DFT results

In₂TeS₄ (I4/m) was studied in r²SCAN, where its εs equals 17.2. Within r²SCAN, ordered W₀.₅Mo₀.₅ (C2/m) (keeping the TaMo lattice) is found to have a D(E) averaged from about 0.2 eV below to about 0.2 eV above EF of 0.492 states/eV per atom, a Drude ħω_p (rms average over x, y and z) of 7.155 eV and an orientationally averaged ρλ figure of merit of 8.423 10⁻¹⁶ Ω m². Within PBEsol, Ba3Ti2Te6 (I4/mmm) is found to have a magnetization M of 0.13 μ_B/atom. Within PBEsol, RuLiZn2 (P4/mmm) is found to have a min. optical phonon freq. at Γ (imag. as negative) of 110.4 1/cm, a phonon contribution to the basal-plane electrical resistivity at 300 K of 6.231 μΩ-cm, a phonon-limited electrical resistivity ρc at 300 K of 10.72 μΩ-cm, a total EPC strength λ of 0.215 and an electronic mean free path ℓ at 300 K of 15.00 nm. AlGa₂PTe₃ (Cm) was studied in r²SCAN, where its min. optical phonon freq. at Γ (imag. as negative) equals 37.78 1/cm. Within BLYP, Sr₃GeO₅ (P-43m) (remark: without LO-TO splitting) is found to have a highest phonon wavenumber at q = 0 (without LO–TO splitting) of 698 1/cm. Within r²SCAN, ScRhNiLi (F-43m) (on the lattice of ScRhNiZn) is found to have a min. optical phonon freq. at Γ (imag. as negative) of 146.9 1/cm. Within PET-MAD-S 1.6 (machine-learned potential), PdLa₂Ge (Amm2) is found to have a cell volume per atom of 26.7 Å^3/atom. MgK₂H₄ (I4/mmm) was studied in WC, where its formation energy from the elements equals -0.29 eV atom⁻¹. TaMnCrS6 (Cm) was studied in HSE06 (remark: doubtful: it includes the strain energy of another functional's geometry), where its formation energy from the elements equals -0.87 eV atom⁻¹. Within Stillinger-Weber (force field), ordered Cd₀.₅Hg₀.₅Se₀.₂₅Te₀.₇₅ (P3m1) is found to have a cell volume per atom of 32.3 Å^3/atom. AlNiRuTi (F-43m) was studied in PET-OMat-S (machine-learned potential), where its B0 equals 185 GPa. rhombohedral LaFeO3 (R-3c) was studied in r²SCAN+SOC, where its D(E) averaged from about 0.2 eV below to about 0.2 eV above EF equals 0.196 states/eV per atom, its largest single-site spin moment (m_max) equals 4.112 Bohr magnetons and its maximum on-site orbital magnetic moment (absolute value) equals 0.017 Bohr magnetons. In experiments on LaFeO3 (orthorhombic perovskite, Pnma), the ordered moment is 4.6 μB (for Fe). AgCaAs (I4/mmm) was studied in PET-OMAD-S (machine-learned potential), where its formation energy from the elements equals -0.66 eV atom⁻¹. Within GAM, PtSr₄ (P2/m) is found to have a D(E) averaged from about 0.2 eV below to about 0.2 eV above EF of 0.714 states/eV per atom. CaSrNCl (P-3m1) was studied in PBEsol, where its B0 equals 58 GPa. Within LDA, PbNa₂Cl₄ (Cmmm) is found to have an ε∞ (isotropic average) of 3.160 and a direction-averaged n(0) of 1.778. Within r²SCAN, Ba3RaPd2O6 (C2) is found to have a density ρ of 7.338 g/cc, an average distance from each atom to its closest neighbor of 2.266 Å, a cell parameter a of 5.661 Å, a lattice constant b of 13.39 Å, a c-axis length of 5.661 Å and an angle β between the conventional lattice vectors a and c of 93.11 deg. Within LDA, CuAgTiZr (P4mm) is found to have a D(E) averaged from about 0.4 eV below to about 0.4 eV above EF of 0.636 states/eV per atom. ordered BeZnSe₀.₅S₁.₅ (C2) was studied in PBEsol, where its hole effective mass (harmonic mean over directions) equals 0.413 m_0, its Voigt–Reuss–Hill shear modulus equals 45.66 GPa, its VRH-averaged elastic modulus E equals 115.8 GPa, its νH equals 0.268 and its polycrystalline P-wave velocity equals 6.066 km/s. Hf2TaNbN4 (P3m1) was studied in OFR2, where its D(E) averaged from about 0.2 eV below to about 0.2 eV above EF equals 0.272 states/eV per atom. PdCu5 (P-62m) (on the lattice of PdZn5) was studied in WC, where its D(E) averaged from about 0.2 eV below to about 0.2 eV above EF equals 0.384 states/eV per atom. Zn₂SrF₆ (C2/m) (-2.4% equibiaxial strain in (001)) was studied in r²SCAN, where its cell parameter a equals 9.943 Å, its lattice constant b equals 3.914 Å, its c-axis length equals 7.425 Å, its density ρ equals 4.291 g/cc, its average distance from each atom to its closest neighbor equals 2.032 Å and its smallest first-neighbour distance of zinc equals 1.977 Å. TlK₂RbCl₄ (P2/m) was studied in PBEsol, where its me* equals 0.65 m_0.